Calculated properties

Calculations on radium sulphide (space group Cmcm, #63) with rev-vdW-DF2 yield a theoretical density of 6.59 g/cc and an energy above the convex hull of competing phases of 100 meV per atom. Experiment gives RaS (Fm-3m) a density of 6.03 g/cm³.
With DFT-r2SCAN, we obtain for Tl3BiBr6 (space group P42/m, #84) an ε_inf of 5.16.
With r2SCAN+rVV10, from the optical spectrum, we obtain for BaPb2Sb (space group P4/mmm) a Drude plasma energy ħω_p of 5.78 eV.
Calculations on ScGe2As3S (space group P3m1) with r2SCAN+rVV10 yield a magnetization M of 0.00 μB per atom.
With DFT-r2SCAN, we obtain for RbK2Cu3P2 (space group R-3m, #166) a magnetization M of 0.00 μB per atom.
Calculations on potassium hexafluorotitanate(IV) (space group P-3m1, #164) with r2SCAN+rVV10 yield a pressure coefficient of the mean refractive index of 10.19 10⁻³ per GPa, a max. stress optical coefficient (SOC) of 2.3 per TPa, a maximum acousto-optic figure of merit M2 for longitudinal waves of 2.84 10⁻¹⁵ s³/kg and a largest Brillouin scattering figure of merit n⁷p²/ρv of 81.6 10⁻⁹ m² s/kg.
Calculations on cadmium polonide (space group F-43m, #216) with DFT-r2SCAN yield a formation energy per atom of -0.37 eV per atom.
Calculations on Co2BeAl (space group Fm-3m, #225) with DFT-PBEsol yield a volume of 10.0 A^3/atom.
With DFT-r2SCAN, we obtain for HfCuSi (space group Pnma, #62) a theoretical density of 9.98 g/cc, an energy above the convex hull of competing phases of -37 meV per atom, an energy of cohesion of 5.61 eV per atom and a total DOS at the Fermi energy of 0.39 per eV per atom.
Calculations on BiTiBO5 (space group P21/c, #14) with HSE06, on the structure from r2SCAN, of the electrons alone, at long wavelengths yield a HSE06-calculated refractive-index anisotropy Δn of 0.129 and a HSE06 refractive index of 2.210.
With r2SCAN+rVV10, we obtain for Bi2In2Te3Se2 (space group R-3m, #166) a formation energy per atom of -0.41 eV per atom.
Calculations on sodium metaborate (space group P63/m, #176) with DFT-r2SCAN yield an ε_inf of 2.12, a minimum optical vibrational frequency of 79 cm^-1, a highest optical phonon frequency for q → 0 including the nonanalytic term of 1556 cm^-1 and a dielectric factor 1/ε∞ − 1/ε0 in the Fröhlich coupling of 0.245.
Calculations on AgAuI2 (space group P-4m2, #115) with DFT-r2SCAN yield a volume of 34.6 A^3/atom.
Calculations on Ag2GeS3 (space group Cmc21, #36) with a calculation of effective masses (r2SCAN on HSE06's structure, without spin-orbit coupling) yield a lowest hole effective mass in any crystal direction of 0.67 m_e, an effective hole mass mh* along the direction of largest mass of 2.07 m_e, a splitting between the top two valence bands at the VBM of 0.37 eV, a smallest vertical gap to the next band up among states near the conduction band edge of 1.05 eV, a smallest separation ΔE_min to the next band for near-edge hole states of 0.13 eV and a highest conduction- or valence-band effective mass m* in any direction with the r2SCAN functional of 2.07 m_e.
Calculations on YMg2ZnN3 (space group P63/mmc, #194) (temperature: 300) with Boltzmann equation in r2SCAN yield a Tr(κL)/3 (r2SCAN, T = 300 K) of 12.7 W/(m·K), a r2SCAN BTE phonon thermal conductivity κph in the direction of poorest heat conduction at 300 K of 8.18 W/(m·K), a highest-to-lowest directional ratio of lattice thermal conductivity κl at 300 K obtained by solving the BTE with r2SCAN force constants of 1.82, a mean relative phonon linewidth at 300 K (BTE, r2SCAN) of 1.4 % and a wave-like tunneling fraction of the lattice thermal conductivity at 300 K from the Boltzmann transport equation with r2SCAN of 2 %.
Calculations on CsLi2PS4 (space group I-42m, #121) (temperature: 300) with Boltzmann equation in PET-MAD, on a structure that the potential relaxed and DFT didn't yield a Tr(κL)/3 at 300 K (BTE, ML interatomic potential) of 1.30 W/(m·K), a largest principal value of the lattice thermal conductivity tensor at 300 K (machine learning interatomic potential, phonon BTE) of 1.31 W/(m·K), a smallest eigenvalue of κ_lat (ML potential, phonon BTE, T = 300 K) of 1.29 W/(m·K), a κL,max/κL,min at 300 K (MLIP, BTE) of 1.02, an isotropic average of κl at 300 K in the absence of isotopic disorder (MLFF-based Boltzmann transport calculation) of 1.30 W/(m·K) and an average phonon linewidth-to-frequency ratio at 300 K from the Boltzmann transport equation with a machine-learned interatomic potential of 7.9 %.
Calculations on Y2CH2 (space group P-3m1, #164) with PBEsol, at 300 K with vibrations yield a mean atomic volume at T = 300 K from the PBEsol functional with lattice vibrations of 13.80 A^3/atom. Measurements on it find a volume of 13.88 Å³/atom (diffraction).
With DFT-r2SCAN, we obtain for Ga2Br3Cl (space group Cm) a r2SCAN starting-point direct band gap of 3.13 eV.
Calculations on sodium hexafluorohafnate(IV) (space group P321, #150) with DFT-HSE06 yield a calculated Eg of 9.59 eV.
With r2SCAN+D4, we obtain for monoclinic digallium triselenide a volume of 24.7 A^3/atom. Experimentally, it has a volume of 24.56 Å³/atom (diffraction).
Calculations on wolframite-type magnesium tungsten oxide with DFT-HSE06 yield a calculated Eg of 4.87 eV. Experimentally, it has a band gap of 4.06 eV (wolframite, direct, optical absorption).
Calculations on ZnGeP2O7 (space group P3, #143) with DFT-r2SCAN yield a formation energy per atom of -2.00 eV per atom.
With r2SCAN+U, we obtain for CsMnCrI6 (space group C2, #5) a calculated Eg of 0.54 eV.
With DFT-HSE06, we obtain for MgAsH (space group Ama2, #40) a calculated Eg of 2.46 eV.